* fcc Pt: SevenNet-l3i5 (machine-learned potential) atomic volume 16 Å^3/atom; vs experiment: volume 15.08 Å³/atom (diffraction)
* δ-TiH2 [Fm-3m]: PBEsol atomic volume 7 Å^3/atom; vs experiment: volume 7.42 Å³/atom (diffraction)
* beta-Li3N, uniaxial strain ∥ [1-100]: +1.5%: PET-MAD-S 1.6+D3(BJ) (machine-learned potential) atomic volume 8 Å^3/atom; vs experiment: unstrained Li3N (P6/mmm): volume 11.36 Å³/atom (diffraction)
* Hf2Ni [I4/mcm]: SevenNet-l3i5 (machine-learned potential) atomic volume 18 Å^3/atom; vs experiment: volume 17.95 Å³/atom (diffraction)
* alpha-AlH3, pressurized to 4.5 GPa: PBEsol atomic volume 7 Å^3/atom; vs experiment: AlH3 (Pnnm) at ambient pressure: volume 9.52 Å³/atom (293 K, diffraction)
* cubic Li3Sb, biaxial ε∥ = -1.6%, (001) plane: CHGNet 0.3.0 (machine-learned potential) atomic volume 18 Å^3/atom; vs experiment: unstrained Li3Sb (Fm-3m): volume 17.64 Å³/atom (diffraction)
* WRu2Al [Fm-3m]: r2SCAN atomic volume 14 Å^3/atom
* Mg2ZnO3 [I4/mmm]: PET-OMat-S (machine-learned potential) atomic volume 10 Å^3/atom
* 4H-Ag [P6_3/mmc], starting from the P63/mmc structure: PBE atomic volume 18 Å^3/atom; vs experiment: volume 18.04 Å³/atom (diffraction)
* Zn2STe [P-4m2]: PW91 atomic volume 25 Å^3/atom
* LiAsF6 [R-3]: PBEsol (remark: doubtful) atomic volume 12 Å^3/atom
* NbRe2 [P-3m1]: PET-OMAD-S (machine-learned potential) atomic volume 15 Å^3/atom